Calculated properties

Q: What does TPSS give for Co<sub>6</sub>NiRu in Pm (remark: doubtful: it includes the strain energy of another functional's geometry)?
A: The E<sub>f</sub> is 0.1 eV per atom.

Q: What does LAK give for W3MoTe8 in P-6m2 (remark: doubtful: it includes the strain energy of another functional's geometry)?
A: The E<sub>f</sub> is 0.0 eV per atom.

Task: estimate the PBEsol result for BiVO3 in R3m (remark: doubtful: it includes the strain energy of another functional's geometry).
Answer: E<sub>f</sub> -1.8 eV per atom

Task: estimate the PBEsol result for CuGaO<sub>2</sub> in P3m1.
Answer: E<sub>f</sub> -1.1 eV per atom

Task: estimate the PBEsol result for Na<sub>2</sub>PbSn in P6<sub>3</sub>/mmc.
Answer: E<sub>f</sub> -0.1 eV per atom

Task: estimate the SevenNet-l3i5 (machine-learned potential) result for Zr4GeO10 in Immm.
Answer: E<sub>f</sub> -2.8 eV per atom

Task: estimate the PBEsol result for PbSi2C2Sn in Imm2.
Answer: E<sub>f</sub> 0.3 eV per atom

Task: estimate the PBE result for CsLuTi2O6 in Amm2.
Answer: E<sub>f</sub> -2.9 eV per atom

Task: estimate the PBEsol result for NbSnTe<sub>4</sub> in P3m1 (remark: doubtful: it includes the strain energy of another functional's geometry).
Answer: E<sub>f</sub> -0.2 eV per atom

Q: What does PBE+D3 give for InGaO3 in R3c (remark: doubtful: it includes the strain energy of another functional's geometry)?
A: The E<sub>f</sub> is -1.7 eV per atom.

Q: What does PBEsol give for LaO<sub>4</sub>Ta in Cmmm?
A: The E<sub>f</sub> is -3.1 eV per atom.

Q: What does PBEsol give for C<sub>2</sub>W in P6<sub>3</sub>/mmc?
A: The E<sub>f</sub> is 1.1 eV per atom.

Q: What does PBE give for GeBi2S2Te2 in Imm2?
A: The E<sub>f</sub> is -0.1 eV per atom.

Q: What does PBE+D4 give for AlGa<sub>2</sub>InSb<sub>4</sub> in R3m (remark: doubtful: it includes the strain energy of another functional's geometry)?
A: The E<sub>f</sub> is -0.1 eV per atom.

Q: What does PBEsol give for HfTaSi in Pnma?
A: The E<sub>f</sub> is -0.7 eV per atom.

Task: estimate the r2SCAN result for LaRu<sub>3</sub>Si<sub>2</sub> in P6/mmm (remark: doubtful: it includes the strain energy of another functional's geometry).
Answer: E<sub>f</sub> -0.7 eV per atom

Task: estimate the LDA result for TlMnF3 in Pm-3m (remark: not the ground state; doubtful: it includes the strain energy of another functional's geometry).
Answer: E<sub>f</sub> -2.2 eV per atom

Task: estimate the PBEsol result for Ga<sub>3</sub>InN<sub>4</sub> in P3m1.
Answer: E<sub>f</sub> -0.4 eV per atom

Task: estimate the rev-vdW-DF2 result for CuF<sub>2</sub>H<sub>2</sub>Sc in R3m.
Answer: E<sub>f</sub> -1.5 eV per atom

Task: estimate the optB88-vdW result for Al<sub>6</sub>BiSb<sub>5</sub> in P-4m2.
Answer: E<sub>f</sub> -0.2 eV per atom

Q: What does PBEsol give for Ga<sub>2</sub>InLuO<sub>6</sub> in P-3m1 (remark: doubtful)?
A: The E<sub>f</sub> is -2.4 eV per atom.

Task: estimate the PBEsol result for Cs<sub>3</sub>F<sub>12</sub>In<sub>2</sub>Li<sub>2</sub>Rb in R3m.
Answer: E<sub>f</sub> -2.8 eV per atom

Q: What does MACE-MPA-0 (machine-learned potential) give for As<sub>2</sub>OPb<sub>4</sub> in I4/mmm?
A: The E<sub>f</sub> is -0.2 eV per atom.

Q: What does r2SCAN give for CoNiPt<sub>2</sub>Si<sub>4</sub> in Pm?
A: The E<sub>f</sub> is -0.6 eV per atom.

Measurements on HfSi (Pnma) find a formation enthalpy of -34 kcal/mol, or -0.737 eV/atom (298 K, listed as formation energy).
Q: What does r2SCAN give for FeB-type HfSi in Pnma (remark: doubtful: it includes the strain energy of another functional's geometry)?
A: The E<sub>f</sub> is -0.9 eV per atom.

Q: What does PBEsol give for Al<sub>5</sub>As<sub>6</sub>Ga in Pm?
A: The E<sub>f</sub> is -0.4 eV per atom.

Q: What does PBE give for wurtzite GeSi in P6<sub>3</sub>mc?
A: The E<sub>f</sub> is 0.0 eV per atom.

Task: estimate the r2SCAN+D3(BJ) result for Bi<sub>2</sub>K<sub>3</sub>Rb<sub>3</sub> in P-6m2 (remark: doubtful: it includes the strain energy of another functional's geometry).
Answer: E<sub>f</sub> -0.5 eV per atom

Q: What does PET-OMAD-S+D3(BJ) (machine-learned potential) give for Al<sub>4</sub>As<sub>7</sub>Ga<sub>3</sub> in R3m (R3m configuration, 29% heteroatomic pairs)?
A: The E<sub>f</sub> is -0.3 eV per atom.

Measurements on LuS (Fm-3m) find a formation enthalpy of -416.6 kJ/mol, or -2.159 eV/atom (powder, 298 K, Knudsen effusion mass spectrometry with Gibbs-Duhem integration).
Task: estimate the r2SCAN+D3(BJ) result for LuS in P6<sub>3</sub>/mmc.
Answer: E<sub>f</sub> -2.1 eV per atom

Q: What does r2SCAN give for HgPt<sub>2</sub>S<sub>3</sub> in P-3m1?
A: The E<sub>f</sub> is -0.4 eV per atom.

Task: estimate the MACE-MPA-0 (machine-learned potential) result for IrAgRuAl9 in P4mm.
Answer: E<sub>f</sub> -0.3 eV per atom